Simulation summary

| Formula | Space group | System | experimental value | Theory | Remark | Result |
|---|---|---|---|---|---|---|
| C6H10S2 | P21/c, no. 14 | (001) biaxial strain, ε = -1.5% | - | HSE06+D3 | - | lattice constant a 5.176 Å; lattice constant b 13.63 Å; lattice constant c 11.60 Å; density 1.270 g/cm³; mean distance to the nearest neighbour 1.169 Å; shortest distance from C to its first shell of neighbours 1.082 Å |
| Y2TaN3O | Immm | - | - | DFT-r2SCAN | - | volume 13.6 Å³/atom |
| Zr6SiSb2 | P-62m, no. 189 | - | - | PET-OMAD-S (machine-learned potential) | - | bulk modulus 108 GPa |
| Ag2AuCu5 | Imma | - | - | DFT-r2SCAN | - | volume 13.8 Å³/atom |
| lithium uranium oxide (Li6UO6) | R-3m, no. 166 | +3% strain along [1-100], no Poisson relaxation | - | DFT-HSE06 | - | theoretical band gap 4.01 eV |
| WTiSi2C4 | P3m1, no. 156 | P3m1-type order, 10% pairs of dissimilar atoms | - | PBEsol+DMFT | - | largest lasting moment of a d shell in the paramagnet 0.080 μB; largest instantaneous moment of a d shell 1.489 μB; mass enhancement of the quasiparticles 1.023 |
| AgTlVF6 | F-43m | -4.5% biaxial strain in the (111) plane | - | DFT-PBEsol | - | spin polarisation near the Fermi level 100 %; largest spin moment on one atom 0.967 μB; energy relative to the unstrained cell 5.699 meV/atom; mean in-plane stress, positive in tension -1.112 GPa |
| PSeCl | P21/m, no. 11 | constrained to the AsSeCl lattice | - | HSE06+D3(BJ) | - | theoretical smallest direct gap 1.141 eV; median energy of the optical transitions 4.776 eV |
| Cr2TiNbN4 | Cm | - | - | DFT-r2SCAN | - | density of states within about 0.4 eV of the Fermi level 0.254 states/eV per atom; largest spin moment on one atom 2.471 μB |
| ScSi2 | Fm-3m | - | ScSi2 (P6/mmm): volume 14.97 Å³/atom (diffraction) | DFT (LDA) | - | volume 18.9 Å³/atom |
| Mo-Ag-Co-Al compound Mo2Ag2CoAl3 | P4mm, no. 99 | - | - | PET-OMat-S (machine-learned potential) | - | lowest optical phonon at the zone centre (negative if imaginary) 92.49 cm⁻¹ |
| NiAg5In4 | C2/m | -1.2% biaxial strain in the (001) plane | - | DFT-PBEsol | - | volume 19.7 Å³/atom |
| Hf3Br2Cl4 | P3m1 | -2.25% biaxial strain in the (0001) plane, other dimensions held | - | PET-OMat-S+D3(BJ) (machine-learned potential) | - | energy relative to the unstrained cell 11.18 meV/atom; mean in-plane stress, positive in tension -3.971 GPa |
| Sc-Nb-Al compound ScNb2Al4 | I4/mmm, no. 139 | - | - | OFR2 | - | theoretical band gap 0.00 eV |
| Mg2Cd3S5 | I-4m2 | - | - | mBEEF | - | volume 24.4 Å³/atom |
| gallium arsenide (GaAs) | P2/m, no. 10 | - | GaAs (F-43m): formation enthalpy -17 kcal/mol (298 K) | DFT-r2SCAN | - | formation energy 0.31 eV/atom |
| Ta-Fe-Ni compound Ta2Fe3Ni | R-3m, no. 166 | 120° spin configuration | - | SOGGA | - | net magnetic moment 0.00 μB/atom |
| VW3Se8 | Imm2 | - | - | r²SCAN+rVV10 | - | density of states within about 0.4 eV of the Fermi level 0.277 states/eV per atom |
| Li6PO5I | F-43m, no. 216 | (001) biaxial strain, ε = +1% | - | DFT-PBEsol | - | volume 11.5 Å³/atom |
| Ba2MnTeO6 | Fm-3m, no. 225 | - | volume 13.84 Å³/atom (100 K, diffraction) | DFT-r2SCAN | - | volume 13.9 Å³/atom |
| SrPd5Ge2 | Immm | - | - | TM | - | density of states within about 0.2 eV of the Fermi level 0.427 states/eV per atom |
| iron gallium iodide (FeGaI6) | Cm, no. 8 | - | - | r²SCAN+D3(BJ) | - | formation energy -0.69 eV/atom |
| vanadium molybdenum germanide (V2MoGe2) | P4/mbm, no. 127 | (110) biaxial strain, ε = +2% | - | DFT (LDA) | - | density of states within about 0.2 eV of the Fermi level 0.951 states/eV per atom |
| PbO2 | I41/amd | +3% biaxial strain in the (100) plane, other dimensions held | unstrained PbO2 (β, P42/mnm): optical gap 1.7 eV | HSEsol | doubtful | theoretical band gap 0.52 eV |
| vanadium indium nitride (V2InN) | R3m, no. 160 | - | - | DFT-PBEsol | - | theoretical band gap 0.00 eV |
| C5N4 | R3c, no. 161 | - | - | PBEsol+D3(BJ) | - | volume 13.7 Å³/atom |
| Ru-Co-Al compound Ru2CoAl4 | P4/mmm, no. 123 | - | - | DFT-PBEsol | - | formation energy -0.52 eV/atom |
| CS2 | Cmce, no. 64 | P = 1 GPa | - | DD-r²SCANH | - | theoretical band gap 4.95 eV |
| Sc-Zn compound Sc3Zn4 | I4/mmm, no. 139 | - | - | DFT-PBEsol | - | lowest optical phonon at the zone centre (negative if imaginary) 77.53 cm⁻¹ |
| t-HfO2 | - | -0.8% [110] uniaxial strain | - | AK13 | doubtful | hole mass (harmonic mean over directions) 1.437 m_e |
| zirconium vanadium copper germanide (ZrVCu2Ge4) | P4mm, no. 99 | - | - | HSE12s | - | volume 15.1 Å³/atom |
| Mg-Zr-Co-In compound MgZrCoIn | P42/mmc, no. 131 | - | - | PBEsol+DMFT | - | theoretical band gap 0.00 eV |